We ran HSE06@PBE on zinc-blende ZnSe(110) (thickness t = 10.0 Å) and found that its ionization energy is 6.34 eV. When the (110) surface of ZnSe (F-43m) is measured, the ionisation energy is 6.82 eV ((110) face).
When In2PSb(11-20) in P3m1 (thickness t = 8.9 Å) is calculated with revPBE+D3(BJ), the ionization energy is 4.74 eV.
We ran HSE06@PBE on Ga3Al2As5(010) in Cm (thickness t = 8.1 Å) and found that its ionization energy is 5.52 eV.
When Te8Se(100) in C2 (thickness t = 14.8 Å) is calculated with GGA-PBE, the ionization energy is 4.68 eV.
We ran GGA-PBE on a freestanding sheet of In3GaSe4 (remark: doubtful) and found that its ionization energy is 5.88 eV.
We ran HSE on hexagonal diamond Si(0001) (19.1 Å thick hydrogen-passivated film) and found that its ionization energy is 4.87 eV.
When GaAl2P3(11-20) in P3m1 (thickness t = 3.9 Å) is calculated with MS2, the ionization energy is 6.20 eV.
We ran r2SCAN+rVV10 on chalcopyrite MgSiAs2(110) (thickness t = 10.5 Å) and found that its ionization energy is 5.42 eV.